Computed values

C10H8Br2Cl2Sb2Pt (space group P-1, No. 2) | rev-vdW-DF2 | calculated smallest direct gap: 0.375 eV
SnHg3S4 (space group P-43m, No. 215) | r2SCAN meta-GGA | calculated smallest direct gap: 1.161 eV
Na4LiI5 (space group R-3m, No. 166) | HSE06 hybrid DFT | calculated smallest direct gap: 4.700 eV
SiO2 (space group Fd-3m, No. 227) | HSE06@PBE | calculated smallest direct gap: 7.218 eV; vs measured: SiO2 (P42/mnm): optical gap = 8.75 eV (single crystal, 290 K, optical absorption threshold)
Rb2Zn2PAs (space group P3m1, No. 156) | HSE06 hybrid DFT | calculated smallest direct gap: 0.615 eV
C16Co3CrNO14 (space group P21/m, No. 11), under 4 GPa pressure | DD-RSH-CAM | calculated smallest direct gap: 4.722 eV
NaAgCdSeS (space group P3m1, No. 156), uniaxial [1-100] strain of -1.5% | vdW-DF2 (remark: doubtful: the gap is so narrow that the bands may be crossed or inverted) | calculated smallest direct gap: 0.071 eV
C8H2Cl4O4 (space group C2/m, No. 12), under 3 GPa pressure | HSE06+D3 | calculated smallest direct gap: 4.416 eV
Ag3SnF7 (space group R3m, No. 160) | HSE06 hybrid DFT | calculated smallest direct gap: 2.683 eV | median energy of the optical transitions: 11.57 eV
Na2LiSbSe4 (space group I-4, No. 82), keeping the Na2LiPSe4 lattice | WC | calculated smallest direct gap: 1.053 eV
PbPtF6 (space group R-3m, No. 166) | HSE06 hybrid DFT | calculated smallest direct gap: 4.236 eV
CaPb2Hf3O9 (space group Cmmm, No. 65) | SOGGA11-X | calculated smallest direct gap: 6.263 eV
Bi2WO6 (space group C2/m, No. 12), -2% equibiaxial strain in (100) | DFT (PBEsol) | calculated smallest direct gap: 2.058 eV
Sr3In2O6 (space group I4/mmm, No. 139) | HSE06 hybrid DFT | calculated smallest direct gap: 3.123 eV
CuCd2GaSe4 (space group Pmn21, No. 31) | HSE06 hybrid DFT | calculated smallest direct gap: 1.362 eV | median energy of the optical transitions: 5.861 eV
MgZn2Cl6 (space group C2/m, No. 12) | revM11 | calculated smallest direct gap: 11.54 eV
Na3VTe4 (space group I-43m, No. 217) | vdW-DF3-opt2 (remark: doubtful: the gap is so narrow that the bands may be crossed or inverted) | calculated smallest direct gap: 0.064 eV
Hf5S6Te4 (space group P3m1, No. 156), +0.75% equibiaxial strain in (0001) | r2SCAN+D3(BJ) (remark: doubtful: the gap is so narrow that the bands may be crossed or inverted) | calculated smallest direct gap: 0.441 eV
Pb5SnSe6 (space group P-3m1), +3% biaxial strain in the (11-20) plane | B3LYP | calculated smallest direct gap: 1.126 eV
CI4 (space group I-42m, No. 121), uniaxial [110] strain of +0.8% | HSE06+D3 | calculated smallest direct gap: 2.153 eV
GeBiSbTe4, sheet | SCAN+rVV10 | calculated smallest direct gap: 0.557 eV
Rb2SBr4 (space group I4/mmm, No. 139) | HSEsol | calculated smallest direct gap: 3.127 eV | hole mass (harmonic mean over directions): 5.943 m_e
PbBi2ZrO6 (space group R3) | HLE16 | calculated smallest direct gap: 3.737 eV
CSe2 (space group Pnma) | rVV10 | calculated smallest direct gap: 1.925 eV
Ca3Ti2O7 (space group Cmc21) | HSE06 hybrid DFT | calculated smallest direct gap: 4.055 eV; vs measured: band gap = 3.94 eV (single crystal, 300 K, optical absorption)
ScIn3C3 (space group P63/mmc, No. 194) | HSE06 hybrid DFT | calculated smallest direct gap: 1.113 eV | hole mass (harmonic mean over directions): 0.234 m_e
LaAgSeSO8 (space group P3m1, No. 156), +2.4% equibiaxial strain in (0001) | HSEsol | calculated smallest direct gap: 4.835 eV
Zr5SSe9 (space group P3m1, No. 156) | HISS+SOC | calculated smallest direct gap: 1.861 eV
2H beta-GaSe, uniaxial [11-20] strain of +2% | HSE06+D3 | calculated smallest direct gap: 1.738 eV | energy relative to the unstrained cell: 3.103 meV/atom | uniaxial stress, positive in tension: 1.749 GPa; vs measured: unstrained GaSe (P63/mmc): smallest direct gap = 1.97 eV (powder, diffuse reflectance)
BaTeF6 (space group C2, No. 5) | HSE06 hybrid DFT | calculated smallest direct gap: 6.039 eV
Sr2S3 (space group P-1, No. 2) | HSE06 hybrid DFT | calculated smallest direct gap: 2.547 eV
CTe2 (space group Pbcn) | r2SCAN meta-GGA | calculated smallest direct gap: 1.204 eV